Simulation summary

formula & space group & system & theory & remark & cell volume per atom [Å³ per atom] & experimental value \\
\hline
BeK$_2$F$_4$ & I-42m & - & DFT (PBEsol) & - & 18.0 & BeK2F4 (Pnma): volume = 14.41 Å³/atom (diffraction) \\
Ni$_3$Sb$_2$ & Ibam & (001) plane strained biaxially by -1% & r2SCAN meta-GGA & - & 15.5 & - \\
Nb$_7$Mn & I4/mmm & - & DFT (PBEsol) & - & 16.6 & - \\
NaCl-type SnSb & - & - & HSE06 hybrid DFT & - & 28.5 & volume = 28.79 Å³/atom (diffraction) \\
Cu$_3$TaS$_3$Te & R3m & uniaxial strain ∥ [1-100]: +2% & HSE06 hybrid DFT & - & 23.1 & - \\
Zr$_3$Rh$_2$Ga$_4$ & P-6 & 4 GPa & HSE06 hybrid DFT & - & 16.7 & - \\
Cd$_3$BaO$_4$ & Cmmm & - & DFT (PBEsol) & - & 14.7 & - \\
UCoAl$_4$ & P-62m & uniaxial strain ∥ [0001]: +2% & r2SCAN meta-GGA & doubtful & 16.6 & unstrained UCoAl4 (P-62m): volume = 16.61 Å³/atom (293 K, diffraction) \\
FeCoPt2Ni4 & P-4m2 & - & PET-OMat-S (machine-learned potential) & - & 12.2 & - \\
Y$_3$PbC & Pm-3m & (110) plane strained biaxially by +0.8% & r2SCAN meta-GGA & - & 23.9 & - \\
Y$_2$Cu$_2$S$_5$ & P4$_2$/m & - & DFT (PBEsol) & - & 19.4 & - \\
IrWO$_4$ & I4$_1$md & - & r2SCAN meta-GGA & - & 11.2 & - \\
rhombohedral Bi$_2$Se$_3$ & - & - & r2SCAN+D3(BJ) & - & 29.0 & volume = 28.38 Å³/atom (diffraction) \\
CoTe & I-4m2 & - & DFT (PBEsol) & - & 21.7 & - \\
Na2Sn3GeTe6 & C2/m & - & DFT (PBEsol) & - & 29.0 & - \\
TiSSe & I2$_1$2$_1$2$_1$ & - & PET-OMAD-S (machine-learned potential) & - & 25.7 & - \\